Simulation summary

La-Ni-Rh compound LaNi₄Rh [Cmmm] by DFT (r2SCAN) => elongation of the crystal's equilibrium form 1.08, equilibrium morphology flatness 1.03, area fraction of the dominant facet family in the Wulff shape 23 %, ⟨γ⟩_Wulff 1.849 J/m^2, formation energy at a particle size of 5 nm -0.084 eV/atom, sphericity (Wulff construction) 0.97
rhombohedral Sb2Te3 [R-3m] by r2SCAN+D4 => E_compound − E_competing phases -36 meV/atom
VNiAs (vanadium nickel arsenide) [Pnma] by DFT (r2SCAN) => largest atomic magnetic moment 1.80 Bohr magnetons, magnetic polarization J 0.00 T, magnitude of the spin polarization at the Fermi level 0.00 %, energy gain of the FM state over the most stable alternative spin configuration -71 meV per magnetic atom
Pt-Al compound Pt₂Al [Pmma], (100) slab by DFT (r2SCAN) => surface energy 1.9 J/m^2
imiterite Ag₂HgS₂ by DFT (r2SCAN) => formation energy per atom -0.2 eV/atom
La₄As₃ (lanthanum arsenide) [I-43d], (321) slab by DFT-PBEsol => surface energy 1.0 J/m^2
Ba2Mg(AsO4)2 [P21/c] by DFT (r2SCAN) => ρ_calc 4.66 g/cm³, E_compound − E_competing phases 20 meV/atom, atomization energy per atom 5.05 eV/atom
K₃NbSe₄ (potassium niobium selenide) [Pnma] by r2SCAN+rVV10 => average volume per atom 32 Å3/atom
SrZn₁₅V₁₆O₄₈ (strontium zinc vanadium oxide) [P1] by r2SCAN+U => shear modulus of elasticity 40 GPa, Young's modulus of elasticity 108 GPa
Ca-Cu-Sn compound CaCu₄Sn₂ [I4/mcm] by DFT (r2SCAN) (remark: −0.18 eV on another face) => ΔE_H* (r2SCAN) -0.388 eV
Cd2Zn2TeSe3 [C2] by hybrid DFT (HSE06) => calculated minimum direct energy gap 1.78 eV, calculated electronic band gap E_g with SOC included 1.61 eV
TmAgW₂O₈ (thulium silver tungsten oxide) [P2/c] by hybrid DFT (HSE06) => formation energy per atom -2.3 eV/atom
Mg3Al2Si3O12 [Ia-3d] by DFT (r2SCAN) => average volume per atom 9 Å3/atom [expt.: volume = 9.39 Å³/atom (300 K, diffraction)]
Mg₂ZnP₂ (magnesium zinc phosphide) [P3m1] by r2SCAN+rVV10 => ρ_calc 3.22 g/cm³, E_compound − E_competing phases 12 meV/atom, atomization energy per atom 3.12 eV/atom
WIr2 [Pnma] by DFT (r2SCAN) => spin polarization of the current (negative for minority spin) 0.00 %, lowest Drude plasma frequency in any crystal direction 2.60 eV, ħω_p (largest principal component) 3.27 eV, ρλ product 30.5 10⁻¹⁶ Ω m², ρλ along the best axis 23.4 10⁻¹⁶ Ω m², resistivity scaling figure of merit ρ_0 × λ (worst axis) 37.4 10⁻¹⁶ Ω m²
Pt4Cu3Al [I4/mmm] by DFT (r2SCAN) => incompressibility 214 GPa
CsInP₂S₇ [C2] by hybrid DFT (HSE06) => calculated minimum direct energy gap 3.25 eV, calculated electronic band gap E_g with SOC included 3.24 eV, ρ_calc 2.82 g/cm³, E_compound − E_competing phases -16 meV/atom
NiV2S4 [P-3m1] by r2SCAN+U+rVV10 => exfoliation energy per unit area 23.4 meV/Å², exfoliation energy without dispersion correction 4.21 meV/Å²
Ba₇Al₄Ge₉ (barium aluminum germanide) [Fmm2], (111) slab by DFT (r2SCAN) => surface energy 0.6 J/m^2
SrGa₃Ge (strontium gallium germanide) [I4mm] by r2SCAN+rVV10 => total magnetic moment per atom 0.0 Bohr magnetons per atom
Ti₃Mo₃B₄ (titanium molybdenum boride) [Amm2], (010) slab by DFT (r2SCAN) => surface energy 3.4 J/m^2
3R-NbS₂ [R3m] by optB86b-vdW => total magnetic moment per atom 0.0 Bohr magnetons per atom
Cd₄Te₃Se [Pmm2] by HSE06+D3 => average volume per atom 32 Å3/atom
eta-Fe₅Si₃, Vac_Fe⁰ defect by DFT (r2SCAN) => total magnetic moment change ΔM upon vacancy formation 2.16 Bohr magnetons
Ba₆ZrO₈ (barium zirconium oxide) [Fm-3m] by hybrid DFT (HSE06) => calculated minimum direct energy gap 4.00 eV, calculated electronic band gap E_g with SOC included 3.92 eV, ρ_calc 5.58 g/cm³, E_compound − E_competing phases 44 meV/atom
garnet-type Na₃Ga₃Te₂O₁₂ by DFT (r2SCAN) => high-frequency dielectric constant ε_∞ (r2SCAN) 3.37
CaHPO₄ [P1] by DFT (r2SCAN) => total magnetic moment per atom 0.0 Bohr magnetons per atom
Al₂TeSe₂ [I4₁md] by hybrid DFT (HSE06) => calculated band gap 3.3 eV
Gd(OH)2Cl [P21/m] by DFT (r2SCAN) => incompressibility 55 GPa
LaCoSb₂ (lanthanum cobalt antimonide) [P4/nmm] by DFT (r2SCAN) => shear modulus of elasticity 37 GPa, Young's modulus of elasticity 94 GPa
Er-Cu-Al compound Er₂CuAl [Fm-3m], (110) slab by r2SCAN+rVV10 => E_vac − E_F 3.8 eV
Sc₄HfN₄ (scandium hafnium nitride) [R-3m], (10-14) slab by DFT (r2SCAN) => E_vac − E_F 2.7 eV